MS0 predicts that HfW2S8 in P-3m1 has a theoretical band gap of 1.1 eV.
DFT-HSE06 predicts that ordered WAl0.5In0.5S4 in Cm has a theoretical band gap of 0.7 eV.
DFT-r2SCAN gives Ba2MnNbO6 in Fm-3m (collinear AFM, moments changing sign from one (111) plane to the next) a theoretical band gap of 0.0 eV.
DFT-PBEsol predicts that ordered Mg0.5Cd0.5H2F4 in F222 has a theoretical band gap of 5.4 eV.
DFT-HSE06 gives CsBrCl2 (cesium bromodichloride) in P63/mmc (ε_biax = +3% in the (0001) plane, all other strains zero) a theoretical band gap of 4.0 eV.
DFT-HSE06 gives BaCd2 in Imma a theoretical band gap of 0.0 eV.
mTASK gives Li9BiSb2 in Immm (ε_biax = +1.5% in the (001) plane, all other strains zero) a theoretical band gap of 2.1 eV.
HSE06+D3 gives C3H9ClPb in P21/m a theoretical band gap of 5.1 eV.
DFT-HSE06 predicts that MnAl2TiO6 in R3 ((0001) biaxial strain, ε = +0.5%) (remark: not the ground state) has a theoretical band gap of 3.4 eV.
DD-PBE0 gives zircon-type lutetium vanadate (uniaxially strained by +1% along [110]) a theoretical band gap of 4.9 eV. Experiment gives unstrained LuVO4 (I41/amd) a band gap of 3.87 eV (luminescence excitation spectra).
DFT-HSE06 predicts that HfFeAl5 in P4/mmm (at 10 GPa) has a theoretical band gap of 0.0 eV.
DFT-PBEsol gives rhombohedral barium bismuth oxide (+2.4% [0001]/[11-20] shear strain) (remark: doubtful: the cells may differ in a second way, such as a distortion that only some of them made, so their differences needn't come from the stated change) a theoretical band gap of 0.0 eV.
DFT-PBEsol gives ordered Ga0.25Al0.75P0.5As0.5 in Amm2 (ε_biax = -2.4% in the (010) plane, all other strains zero) a theoretical band gap of 0.9 eV.
HSE12 gives BaSnV2O8 in P-3m1 (cell parameters taken from BaTiV2O8) a theoretical band gap of 5.4 eV.
TPSSh gives MnSe (manganese monoselenide) in P-3m1 a theoretical band gap of 2.0 eV. In the lab, MnSe (NaCl type, Fm-3m) shows a band gap of 2.5 eV.
OFR2 predicts that NbAu in Pnma has a theoretical band gap of 0.0 eV.
DFT-HSE06 gives N-Nb2O5 in C2/m a theoretical band gap of 3.2 eV. As measured, Nb2O5 (phase not stated) has a band gap of 3.4 eV (approximate).
PBEsol+DMFT gives Ru3Co2Al5 in R-3m a theoretical band gap of 0.0 eV.
OFR2 predicts that HfZrSn2As2 in I-4m2 has a theoretical band gap of 0.0 eV.
SOGGA11 predicts that ordered SnS0.2Se0.6Te0.2 in I4mm (uniaxially strained by +2% along [001]) has a theoretical band gap of 0.0 eV.
DFT (LDA) gives TiSn2Pt2S10 in P3m1 a theoretical band gap of 0.2 eV.
DFT-r2SCAN predicts that ordered Hg0.5Mg0.5Se0.25Te0.75 in P3m1 (remark: doubtful: the gap is so narrow that the bands may be crossed or inverted) has a theoretical band gap of 0.1 eV.
DFT-PBEsol predicts that NdAlH6 in R-3m (remark: not the ground state) has a theoretical band gap of 0.0 eV.
GW (G₀W₀@HSE06) gives Pb3ZnS2Te2 in P3m1 a theoretical band gap of 1.6 eV.
DFT-r2SCAN predicts that CrWN2 in Cm ((001) biaxial strain, ε = -1.5%) has a theoretical band gap of 0.0 eV.
DFT-HSE06 gives Pb3HgZn3S7 in R3m (on the lattice of Cd3HgZn3S7) a theoretical band gap of 1.4 eV.
HISS predicts that PdSi (palladium monosilicide) in Pm-3m has a theoretical band gap of 0.0 eV. Experiment gives PdSi (B31, Pnma) a band gap of 0 eV (a metal, no gap).
HSE06+D3 gives C10H10F6IN2P in C2/m a theoretical band gap of 4.7 eV.
rVV10 predicts that C10H2CuF12O4 in P-1 (at 4 GPa) has a theoretical band gap of 1.1 eV.
DSH predicts that C18H10Cl2O2Te2 in P21/c has a theoretical band gap of 2.6 eV.
DFT-HSE06 predicts that Ga2B4AsSb5 in Pmm2 has a theoretical band gap of 0.4 eV.
DFT-PBEsol predicts that ordered In0.5Al0.5BP2 in P3m1 ((0001) biaxial strain, ε = -1.5%) has a theoretical band gap of 0.0 eV.